Simulation summary

Calculations on MgSnCu₃Ag (R3m) with r2SCAN-L yield a calculated band gap of 0.00 eV.
Calculations on anatase-type zirconium dioxide (I4₁/amd) (pressurized to 12 GPa) with DFT-PBEsol (remark: without LO-TO splitting) yield a highest Γ-point phonon frequency of 673 1/cm. Experiment gives ZrO2 (monoclinic, P21/c) at ambient pressure a highest zone-centre phonon of 757 cm⁻¹ (highest Raman-active mode, Raman spectroscopy).
With PET-MAD-S 1.6 (machine-learned potential), we obtain for ZrSc₂Pt₃Pd₃In₃ (Imm2) (remark: without LO-TO splitting) a highest Γ-point phonon frequency of 219 1/cm.
With DFT-PBEsol, we obtain for In₂Te (C2/m) (remark: doubtful) a unit-cell edge length a of 13.11 Å.
Calculations on rock-salt hafnium carbide (+1.5% [110] uniaxial strain) with DFT-r2SCAN yield a ρ(300 K) of 14.1 micro-ohm cm. In experiments on unstrained HfC (Fm-3m), the resistivity is 37 μΩ cm (295 K, handbook value).
With HSEsol, we obtain for ZnZrRuRh (F4̄3m) (remark: without LO-TO splitting) a highest Γ-point phonon frequency of 202 1/cm.
Calculations on CaPtWO6 (P312) with DFT (LDA) yield a mean atomic volume of 12.4 Å3/atom.
Calculations on ordered Mg₂.₅Cd₀.₅Pt₂Au (I4/mmm) (pressurized to 10 GPa) with HSEsol yield a calculated band gap of 0.00 eV.
Calculations on Cr3Si (Pm-3n) with HSE12s+SOC yield a calculated band gap of 0.00 eV. As measured, it has a band gap of 0 eV (A15, metallic, no gap).
With r2SCAN+D3(BJ), we obtain for In3Te4 (R-3m) (remark: without LO-TO splitting) a highest Γ-point phonon frequency of 159 1/cm.
With PET-OMAD-S (machine-learned potential), we obtain for ordered Hf₀.₅Zr₁.₅TaN₃ (C2) (remark: doubtful: the cell and its end members may not have kept one structure) a Hf₂TaN₃–Zr₂TaN₃ mixing energy (Immm endmembers as reference) of -3.613 meV per atom.
Calculations on ordered In₀.₈Ga₀.₂As (Imm2) with r2SCAN+D3(BJ)-ATM+SOC (remark: doubtful: the gap is so narrow that the bands may be crossed or inverted) yield a calculated minimum direct band gap of 0.064 eV. Experiment gives In0.8Ga0.2As (alloy, zinc blende, F-43m) a band gap of 0.55 eV (film, 77 K, photoluminescence).
With DFT-PBEsol, we obtain for Na₂PbS₂ (P3̄m1) a formation energy of -0.84 eV atom⁻¹.
Calculations on LaCu₄Pd (F4̄3m) with TM yield a formation energy of -0.24 eV atom⁻¹.
Calculations on LaZn₃Al (I4mm) with PET-OMat-S (machine-learned potential) yield a modulus of rigidity (Hill average) of 34.81 GPa, an E_VRH of 88.98 GPa, a second-order elastic constant C11 of 120.0 GPa, a second-order elastic constant C12 of 27.65 GPa, a second-order elastic constant C13 of 53.66 GPa and a second-order elastic constant C33 of 91.37 GPa.
Calculations on ordered Hf₀.₅Ti₀.₅N (P3̄m1) with DFT-PBEsol yield a bulk modulus B of 280 GPa.